Calculated properties

- orthorhombic Cr<sub>4</sub>FeCoAl<sub>6</sub> [Amm2, no. 38]: PBEsol (remark: not the ground state) mass density 5.250 g/cm^3, mean nearest-neighbor separation 2.529 angstrom, lattice parameter a 5.886 angstrom, b-axis length 4.153 angstrom, cell length c 12.54 angstrom, d<sub>avg</sub> (Cr site to first-shell neighbours) 2.696 angstrom
- orthorhombic Ga<sub>4</sub>AlP<sub>2</sub>As<sub>3</sub> [Imm2, no. 44], +2.4% biaxial strain in the (010) plane: GFN1-xTB (tight binding) E<sub>strain</sub> 9.986 meV/atom, mean biaxial stress (tension positive) 2.830 GPa
- orthorhombic Sn<sub>5</sub>STe<sub>4</sub> [Imm2, no. 44]: r2SCAN longest Sn–neighbour distance in the first coordination sphere 3.682 angstrom
- AlBiO3 [P-3m1]: PBEsol hole effective mass m<sub>h</sub>* harmonically averaged over directions 1.361 m_0
- orthorhombic MoRh<sub>2</sub>Pt [Pmm2, no. 25], +2.25% uniaxial strain along [010]: LDA mean atomic volume 14 Å³ per atom
- n-butane (C<sub>4</sub>H<sub>10</sub>), at 3 GPa: GLLB-SC (remark: doubtful) hole effective mass m<sub>h</sub>* harmonically averaged over directions 1.895 m_0
- rutile stannic oxide [P4<sub>2</sub>/mnm, no. 136], -0.75% biaxial strain in the (100) plane: LDA computed direct gap E<sub>g</sub>,dir 1.108 eV; vs measured: unstrained SnO2 (P42/mnm): band gap = 3.6 eV (0 K)
- trigonal CsKTeSe [P3m1, no. 156]: PBEsol mean atomic volume 42 Å³ per atom
- rhombohedral CoPdSn<sub>6</sub> [R-3, no. 148]: r2SCAN ΔE<sub>f</sub> 0.1 eV per atom
- tetragonal Al<sub>5</sub>PtNi<sub>2</sub> [I4/mmm, no. 139]: HSE06 computed band-gap energy 0.0 eV
- tetragonal Ni<sub>9</sub>PdSn<sub>2</sub> [P4/mmm, no. 123]: PBEsol+DMFT max. long-lived d moment (PM state) 0.363 μ_B, highest instantaneous on-site magnetic moment of the d electrons 1.032 μ_B, QP mass enhancement 1.903
- trigonal CoAg<sub>3</sub>Sn<sub>4</sub> [P-3m1, no. 164]: PBEsol incompressibility 88 GPa
- monoclinic In<sub>2</sub>AsP [Cm, no. 8]: GFN1-xTB (tight binding) total energy with respect to the Cm-ordered phase 4.344 meV/atom
- rhombohedral Sc<sub>8</sub>HfP<sub>6</sub> [R-3, no. 148], at 1.5 GPa: LDA mean atomic volume 19 Å³ per atom
- La8As2Sb2SeS3 [C2/m]: r2SCAN ΔE<sub>f</sub> -2.0 eV per atom
- tetragonal MnGa<sub>2</sub> [I4/mmm, no. 139]: LDA net magnetic moment μ 0.3 μ_B/atom
- trigonal In<sub>3</sub>Al<sub>3</sub>P<sub>5</sub>Sb [P3m1, no. 156], -3% biaxial strain in the (10-10) plane: HSE06 computed band-gap energy 0.0 eV
- PbSi6CGe6 [R3m]: PBEsol (remark: doubtful) electronic density of states near the Fermi level (within about 0.4 eV) 0.150 states/eV per atom
- triclinic Ca<sub>2</sub>MnN<sub>3</sub> [P-1, no. 2]: PBEsol net magnetic moment μ 0.0 μ_B/atom
- La4Zn4Mg3In [Pm]: HSE06 mean atomic volume 26 Å³ per atom
- Pb2CoTeO6 [R-3], +1.2% uniaxial strain along [0001]: PBEsol mean atomic volume 13 Å³ per atom; vs measured: unstrained Pb2CoTeO6 (Fm-3m): volume = 12.82 Å³/atom (diffraction)
- cubic MoCr<sub>4</sub>Al [F-43m, no. 216]: PBEsol+DMFT max. long-lived d moment (PM state) 0.104 μ_B, highest instantaneous on-site magnetic moment of the d electrons 1.936 μ_B, QP mass enhancement 1.224
- TiRhCoPb [F-43m]: HISS (remark: not the ground state) mean atomic volume 16 Å³ per atom
- MgBeSi2P4 [I-4]: GLLB-SC computed direct gap E<sub>g</sub>,dir 2.315 eV
- Zr6AuZn [Pm-3]: PET-OMat-S (machine-learned potential) ΔE<sub>f</sub> -0.2 eV per atom
- rhombohedral Ta<sub>3</sub>Mo<sub>4</sub> [R3m, no. 160]: SevenNet-0 (machine-learned potential) mean atomic volume 17 Å³ per atom
- orthorhombic SnGe<sub>3</sub>Se<sub>3</sub>Te [Amm2, no. 38], +1% biaxial strain in the (100) plane: HSE06 longest Se–neighbour distance in the first coordination sphere 3.441 angstrom, out-of-plane strain ε<sub>⊥</sub> for the (100) orientation -0.493 %
- tetragonal Lu<sub>3</sub>Rh<sub>2</sub>Pt [P4/mmm, no. 123]: HSE03 computed band-gap energy 0.0 eV
- orthorhombic Ti<sub>2</sub>TaMoCo<sub>12</sub> [Fmm2, no. 42], at 2.5 GPa: PBEsol lattice parameter a 8.040 angstrom, b-axis length 10.04 angstrom, cell length c 8.860 angstrom, mass density 10.03 g/cm^3, mean nearest-neighbor separation 2.447 angstrom, smallest first-neighbour distance of titanium 2.500 angstrom
- Zr5Se4 [I4/m], -2% uniaxial strain along [110]: PET-MAD-S 1.6 (machine-learned potential) E<sub>strain</sub> 3.130 meV/atom, uniaxial stress (tension positive) -2.204 GPa
- tetragonal MnPd<sub>5</sub>Sb [P4/mmm, no. 123]: r2SCAN min. optical phonon freq. at Γ (imag. as negative) 95.21 cm⁻¹
- tetragonal RuIrNi<sub>3</sub>Al<sub>5</sub> [P4mm, no. 99], +3% biaxial strain in the (001) plane: r2SCAN electronic density of states near the Fermi level (within about 0.2 eV) 0.304 states/eV per atom, mean biaxial stress (tension positive) 7.384 GPa